| Crystal | Space group | Method | Volume [Å³/atom] | lab value |
|---|---|---|---|---|
| ZrNb3O6 | R-3 | DFT-HSE06 | 13.9 | - |
| C15 TaV2 | Fd-3m | r2SCAN+rVV10 | 14.8 | volume = 15.29 Å³/atom (diffraction) |
| LiIrSe2 | R-3m | r2SCAN+rVV10 | 18.3 | - |
| KBa3Bi2In2O12 | R-3m | DFT-r2SCAN | 15.1 | - |